DFT results

revPBE predicts that Ge3Si5 (P3m1) has a theoretical widest gap in the density of states around EF of 0.423 eV and a theoretical HOMO-LUMO gap of 0.423 eV.
PBEsol+D3 gives t-Se a theoretical widest gap in the density of states around EF of 0.352 eV and a theoretical HOMO-LUMO gap of 0.352 eV. When Se (P3221) is measured, the band gap is 1.74 eV.
RPBE gives an In atom occupying a Si lattice site (site 3 of 3) in moissanite-6H (SiC) (1 out of 24) a theoretical widest gap in the density of states around EF of 1.555 eV and a theoretical HOMO-LUMO gap of 0.000 eV. In experiments on undoped SiC (6H, P63mc), the band gap is 3.03 eV (300 K).
vdW-DF2 predicts that a Ga atom occupying a Si lattice site in monoclinic GeSi2O6 (C2, monoclinic) (1 out of 8) has a theoretical widest gap in the density of states around EF of 4.252 eV and a theoretical HOMO-LUMO gap of 0.034 eV.
revPBE predicts that trigonal GeSi5 (P3m1, trigonal) has a theoretical widest gap in the density of states around EF of 0.393 eV and a theoretical HOMO-LUMO gap of 0.393 eV.
r2SCANh predicts that rhombohedral GeSi2N4 (R3m, rhombohedral) has a theoretical widest gap in the density of states around EF of 3.911 eV and a theoretical HOMO-LUMO gap of 3.911 eV.
DFT (PBEsol) predicts that an In atom occupying a Zn lattice site (site 2 of 2) in trigonal BeZn2S3 (P3m1, trigonal) (In doping level: 5.56%) has a theoretical widest gap in the density of states around EF of 2.190 eV and a theoretical HOMO-LUMO gap of 0.000 eV.
rSCAN gives an As atom occupying a Sn lattice site in trigonal SnSi5 (P3m1, trigonal) (1 out of 4) a theoretical widest gap in the density of states around EF of 0.467 eV and a theoretical HOMO-LUMO gap of 0.000 eV.
B3LYP gives Cd substituting for In in InGaAlP3 (P3m1) (1 in 4) (remark: doubtful: the k-mesh, or the interpolation on it, may be too coarse) a theoretical widest gap in the density of states around EF of 1.632 eV, a net spin magnetic moment per cell of 0.000 Bohr magnetons and a highest spin magnetic moment among all atomic sites of 0.000 Bohr magnetons.
HSE06@PBE gives a neutral As-on-P antisite defect in cubic ordered AlAs0.25P0.75 (P-43m, cubic) (32-atom supercell) (remark: doubtful) a theoretical widest gap in the density of states around EF of 1.958 eV.
r2SCAN+D3(BJ)-ATM+SOC predicts that Mg substituting for Li in LiInO2 (I41/amd) (10% Mg) has a theoretical widest gap in the density of states around EF of 2.372 eV and a theoretical HOMO-LUMO gap of 0.000 eV. In the lab, undoped LiInO2 (tetragonal, I41/amd) shows a band gap of 4.0 eV (powder, UV-vis diffuse reflectance).
HSE06 hybrid DFT gives a P atom occupying an O lattice site (next to 1 Ge, 1 Si and 1 Ti) in orthorhombic SnGeTiSiO8 (Imm2, orthorhombic) (1 out of 24) a theoretical widest gap in the density of states around EF of 2.031 eV, a theoretical HOMO-LUMO gap of 2.031 eV, a net spin magnetic moment per cell of 1 Bohr magnetons and a highest spin magnetic moment among all atomic sites of 0.392 Bohr magnetons.